According to rev-vdW-DF2, MoW$_2$Se$_3$Te$_3$ (P3m1) (at 3 GPa) has a volume of 21.7 Å³ per atom.
According to DFT-LDA, Ta$_2$WGe$_2$ (P4/mbm) (-3% biaxial strain in the (001) plane) has a volume of 15.1 Å³ per atom.
At the HSE06+D3(BJ) level, Ag$_2$S$_3$ (R-3m) (at 7.5 GPa) shows a volume of 15.8 Å³ per atom.
In the lab, W (Im-3m) shows a volume of 15.85 Å³/atom (298 K, diffraction). At the r²SCAN+SOC level, W (Im-3m) shows a volume of 15.9 Å³ per atom.
At the PET-OMAD-S+D3(BJ) (machine-learned potential) level, Cu$_2$AlBSe$_4$ (I-4) shows a volume of 18.3 Å³ per atom.
At the SevenNet-l3i5 (machine-learned potential) level, Pr$_2$CoCrO$_6$ (R-3) shows a volume of 12.0 Å³ per atom.
According to DFT-LDA, Ti$_5$Mo$_3$ (P4/mmm) has a volume of 15.3 Å³ per atom.
In experiments on KCuGaF6 (P21/c), the volume is 13.52 Å³/atom (diffraction). At the BEEF-vdW level, KCuGaF$_6$ (C2) shows a volume of 16.1 Å³ per atom.
In the lab, SiSe2 (Ibam) at ambient pressure shows a volume of 28.28 Å³/atom (diffraction). At the HSE06+D3 level, silicon diselenide (Ibam) (at 6 GPa) shows a volume of 22.5 Å³ per atom.
At the r²SCAN+D3(BJ) level, SnI$_3$F (Pnma) (at 4.5 GPa) shows a volume of 29.9 Å³ per atom.
According to MEAM (force field), Mn$_6$Co$_7$ (R-3m) (at 4 GPa) has a volume of 11.5 Å³ per atom.
According to PET-OMat-S (machine-learned potential), LaYCo (Immm) has a volume of 26.2 Å³ per atom.
According to HISS, YRu$_2$Cd$_3$ (P6/mmm) (at 5 GPa) has a volume of 19.0 Å³ per atom.
At the DFT (PBEsol) level, La4SiSbS2 (Imma) shows a volume of 27.8 Å³ per atom.
At the r2SCAN meta-GGA level, Hf$_3$ScP$_2$ (P-4m2) shows a volume of 17.5 Å³ per atom.
At the DFT (PBEsol) level, RuPt$_2$NiAl$_4$ (Cmmm) (-2% biaxial strain in the (010) plane) shows a volume of 13.2 Å³ per atom.